Calculated properties

InNbC2 [P63mc], -1.2% biaxial strain in the (11-20) plane | GGA-PBEsol | unit-cell edge length a 3.512 Å | c 11.14 Å | mass density 6.390 g/cm³ | mean nearest-neighbour (NN) spacing 2.041 Å | shortest C–X distance (X in the first shell) 1.937 Å | largest C–ligand distance in the first coordination shell 2.297 Å
orthorhombic Mg2Mn2B [Cmcm, #63] | GGA-PBE | unit-cell edge length a 2.910 Å | b-axis lattice constant 27.92 Å | c 10.22 Å
monoclinic GeSi2N4 [Pm, #6], at p = 3 GPa | GGA-PBEsol | unit-cell edge length a 7.720 Å | b-axis lattice constant 2.955 Å | c 7.731 Å | mass density 4.009 g/cm³ | mean nearest-neighbour (NN) spacing 1.747 Å | shortest Si–X distance (X in the first shell) 1.716 Å
hexagonal Ru5Pt [P-6m2, #187], (0001)-plane biaxial strain: +1.5% | GGA-PBE | unit-cell edge length a 2.776 Å | c 12.94 Å | mass density 13.48 g/cm³ | mean nearest-neighbour (NN) spacing 2.650 Å | shortest Ru–X distance (X in the first shell) 2.614 Å | largest Ru–ligand distance in the first coordination shell 2.776 Å
hexagonal Y2ScAlO6 [P-6m2, #187], at p = 6 GPa | GGA-PBEsol | unit-cell edge length a 3.473 Å | c 11.60 Å | mass density 4.739 g/cm³ | mean nearest-neighbour (NN) spacing 1.988 Å | shortest Al–X distance (X in the first shell) 1.776 Å | largest Al–ligand distance in the first coordination shell 1.776 Å
γ-Ca2SiO4 [Pnma], +2% biaxial strain in the (100) plane | GGA-PBEsol | unit-cell edge length a 10.97 Å | b-axis lattice constant 6.862 Å | c 5.173 Å | mass density 2.939 g/cm³ | mean nearest-neighbour (NN) spacing 1.837 Å | shortest Si–X distance (X in the first shell) 1.645 Å [experiment: Ca2SiO4 (Pnma): a = 11.211, b = 6.753, c = 5.074 Å (diffraction, on the paper's own axes); unstrained Ca2SiO4 (γ, Pnma): density 2.965 g/cm³ (298 K)]
Mo6RuNi [Pm-3] | GGA-PBEsol | unit-cell edge length a 4.888 Å | mass density 10.46 g/cm³ | mean nearest-neighbour (NN) spacing 2.512 Å | shortest Mo–X distance (X in the first shell) 2.438 Å | largest Mo–ligand distance in the first coordination shell 2.993 Å
trigonal InAl5N5Sb [P3m1, #156], (0001)-plane biaxial strain: -1% | GGA-PBEsol | unit-cell edge length a 3.136 Å | c 18.77 Å | mass density 4.587 g/cm³ | mean nearest-neighbour (NN) spacing 1.982 Å | shortest Sb–X distance (X in the first shell) 2.858 Å | largest Sb–ligand distance in the first coordination shell 3.536 Å